* tetragonal TiCo2Sn (space group P4/mmm, no. 123), under biaxial strain of -1% in the (001) plane: MACE-MPA-0 (machine-learned potential) mean atomic volume 14 Å³ per atom; vs experiment: unstrained TiCo2Sn (Fm-3m): volume = 13.91 Å³/atom (diffraction)